{"compound": "tetragonal Nb3Ti", "space_group": "P4/mmm", "method": "PBE", "density of states within about 0.2 eV of the Fermi energy [states/eV per atom]": 1.670, "mean Fermi speed [10⁵ m/s]": 3.887}
{"compound": "ZrHf2C3", "space_group": "P-3m1", "method": "PBEsol", "density of states within about 0.2 eV of the Fermi energy [states/eV per atom]": 0.144}
{"compound": "tetragonal MoTiGe4", "space_group": "P4/mmm", "method": "WC", "density of states within about 0.2 eV of the Fermi energy [states/eV per atom]": 0.384}
{"compound": "A15 V3Si", "method": "r²SCAN", "density of states within about 0.2 eV of the Fermi energy [states/eV per atom]": 1.442}
{"compound": "monoclinic Mo3W", "space_group": "P2/m", "method": "LDA (VWN)", "density of states within about 0.2 eV of the Fermi energy [states/eV per atom]": 0.589, "mean Fermi speed [10⁵ m/s]": 7.227}
{"compound": "rhombohedral Ni3Se2", "method": "PBE", "density of states within about 0.2 eV of the Fermi energy [states/eV per atom]": 0.444}
{"compound": "cubic Li", "space_group": "Im-3m", "system": "at 3 GPa", "method": "PBEsol", "density of states within about 0.2 eV of the Fermi energy [states/eV per atom]": 0.465, "mean Fermi speed [10⁵ m/s]": 8.171, "GH [GPa]": 4.47, "Hill-averaged Young's modulus [GPa]": 12.60, "C11 [GPa]": 24.19, "C12 [GPa]": 23.12, "measured": "Li (bcc, Im-3m) at ambient pressure: shear modulus = 4.24 GPa (298 K), Young's modulus = 11.5 GPa, C11 = 13.5 GPa (298 K), C12 = 11.44 GPa (single crystal, 298 K)"}
{"compound": "AlB2-type ZrB2", "system": "+1% biaxial strain in the (10-10) plane, other dimensions held", "method": "PBE", "density of states within about 0.2 eV of the Fermi energy [states/eV per atom]": 0.104}
{"compound": "rhombohedral MoTiC", "space_group": "R3m", "method": "WC", "density of states within about 0.2 eV of the Fermi energy [states/eV per atom]": 0.748, "mean Fermi speed [10⁵ m/s]": 2.587}
{"compound": "L12 Al3Sc", "system": "at 5 GPa", "method": "LDA", "density of states within about 0.2 eV of the Fermi energy [states/eV per atom]": 0.294, "mean Fermi speed [10⁵ m/s]": 7.933}
{"compound": "tetragonal Ta3Nb", "space_group": "P4/mmm", "method": "WC", "density of states within about 0.2 eV of the Fermi energy [states/eV per atom]": 1.398, "mean Fermi speed [10⁵ m/s]": 5.190}
{"compound": "HfRh3", "space_group": "Pm-3m", "system": "-2.4% biaxial strain in the (001) plane", "method": "PBE+SOC", "density of states within about 0.2 eV of the Fermi energy [states/eV per atom]": 0.857, "mean Fermi speed [10⁵ m/s]": 4.404}
{"compound": "body-centered tetragonal In", "system": "at 1 GPa", "method": "r2SCAN+rVV10", "density of states within about 0.2 eV of the Fermi energy [states/eV per atom]": 0.406, "mean Fermi speed [10⁵ m/s]": 16.40}
{"compound": "MoPt2-type VPt2", "space_group": "Immm", "method": "PBEsol", "density of states within about 0.2 eV of the Fermi energy [states/eV per atom]": 0.676, "mean Fermi speed [10⁵ m/s]": 4.691, "GH [GPa]": 134.4, "Hill-averaged Young's modulus [GPa]": 347.8, "isotropic Poisson ratio (VRH)": 0.294, "longitudinal acoustic velocity (polycrystalline average) [km s⁻¹]": 5.164}
{"compound": "hexagonal Ag3Ni", "space_group": "P-6m2", "method": "r²SCAN", "density of states within about 0.2 eV of the Fermi energy [states/eV per atom]": 0.509, "mean Fermi speed [10⁵ m/s]": 6.201, "DOS spin polarization near EF [%]": -40.65, "directionally averaged bare plasma frequency [eV]": 6.894, "bare in-plane plasma frequency ωp,ab [eV]": 7.143, "intraband plasma frequency ωp (E ∥ c) [eV]": 6.367}
{"compound": "hexagonal NbTaZr2N4", "space_group": "P-6m2", "method": "PBEsol", "density of states within about 0.2 eV of the Fermi energy [states/eV per atom]": 0.383, "GH [GPa]": 171.9, "Hill-averaged Young's modulus [GPa]": 434.0, "C11 [GPa]": 550.6, "C12 [GPa]": 189.4, "C13 [GPa]": 164.9}
{"compound": "cubic ReO3", "method": "PBE", "density of states within about 0.2 eV of the Fermi energy [states/eV per atom]": 0.217, "mean Fermi speed [10⁵ m/s]": 8.745}
{"compound": "MgPtSb", "space_group": "F-43m", "system": "on the lattice of YPtSb", "method": "LDA", "density of states within about 0.2 eV of the Fermi energy [states/eV per atom]": 0.425, "mean Fermi speed [10⁵ m/s]": 7.600}
{"compound": "tetra-auricupride (CuAu)", "method": "PBE+SOC", "density of states within about 0.2 eV of the Fermi energy [states/eV per atom]": 0.283, "mean Fermi speed [10⁵ m/s]": 9.367}
{"compound": "rock-salt BP", "method": "r²SCAN", "density of states within about 0.2 eV of the Fermi energy [states/eV per atom]": 0.350, "mean Fermi speed [10⁵ m/s]": 11.70, "E − EWZ [meV per atom]": 1208}
{"compound": "Li2PdAl", "space_group": "F-43m", "method": "rev-vdW-DF2", "density of states within about 0.2 eV of the Fermi energy [states/eV per atom]": 0.370, "mean Fermi speed [10⁵ m/s]": 8.467}
{"compound": "rock-salt ZrN", "system": "at 4 GPa", "method": "r²SCAN", "density of states within about 0.2 eV of the Fermi energy [states/eV per atom]": 0.318, "mean Fermi speed [10⁵ m/s]": 10.61, "directionally averaged bare plasma frequency [eV]": 9.013, "mean ρ0 × λ over crystal directions [10⁻¹⁶ Ω m²]": 6.609, "measured": "ZrN (Fm-3m): plasma energy = 7.66 eV (film, 295 K, Drude-Lorentz fit to published optical spectra)"}
{"compound": "theta-TaN", "space_group": "P-6m2", "system": "+0.75% uniaxial strain along [1-100]", "method": "PBEsol", "density of states within about 0.2 eV of the Fermi energy [states/eV per atom]": 0.035, "total energy per atom referenced to zero strain [meV per atom]": 1.065, "axial stress under uniaxial loading (tensile positive) [GPa]": 4.314}
{"compound": "beta-LiAl", "space_group": "Fd-3m", "system": "+3% uniaxial strain along [111]", "method": "PBE+D4", "density of states within about 0.2 eV of the Fermi energy [states/eV per atom]": 0.176, "mean Fermi speed [10⁵ m/s]": 5.777, "total energy per atom referenced to zero strain [meV per atom]": 4.833, "axial stress under uniaxial loading (tensile positive) [GPa]": 3.400}
{"compound": "LiIrGa2", "space_group": "Fm-3m", "system": "at 6 GPa", "method": "PBEsol", "density of states within about 0.2 eV of the Fermi energy [states/eV per atom]": 0.361, "mean Fermi speed [10⁵ m/s]": 8.483, "GH [GPa]": 46.92, "Hill-averaged Young's modulus [GPa]": 128.8, "C11 [GPa]": 187.2, "C12 [GPa]": 159.7}
{"compound": "CsCl-type AlRh", "method": "rev-vdW-DF2", "density of states within about 0.2 eV of the Fermi energy [states/eV per atom]": 0.283, "mean Fermi speed [10⁵ m/s]": 5.559, "directionally averaged bare plasma frequency [eV]": 4.901, "mean ρ0 × λ over crystal directions [10⁻¹⁶ Ω m²]": 16.95}
{"compound": "YNi2Si2", "space_group": "I4/mmm", "method": "LDA", "density of states within about 0.2 eV of the Fermi energy [states/eV per atom]": 0.598}
{"compound": "Ga3PN2", "space_group": "I-4m2", "method": "PBEsol", "remark": "doubtful", "density of states within about 0.2 eV of the Fermi energy [states/eV per atom]": 0.021}
{"compound": "Ta2NbCN2", "space_group": "Amm2", "method": "PBE", "density of states within about 0.2 eV of the Fermi energy [states/eV per atom]": 0.243}
{"compound": "Mo2Al3", "space_group": "I4/mmm", "system": "on the lattice of Ru2Al3", "method": "PBEsol", "density of states within about 0.2 eV of the Fermi energy [states/eV per atom]": 0.738}
{"compound": "tetragonal Al3AgPtCo", "space_group": "P4mm", "method": "PBEsol", "density of states within about 0.2 eV of the Fermi energy [states/eV per atom]": 0.348, "DOS spin polarization near EF [%]": 0.92, "largest local magnetic moment (spin contribution) [Bohr magnetons]": 0.630}
{"compound": "trigonal TaAlCN", "space_group": "P3m1", "method": "LDA", "density of states within about 0.2 eV of the Fermi energy [states/eV per atom]": 0.503, "mean Fermi speed [10⁵ m/s]": 2.550}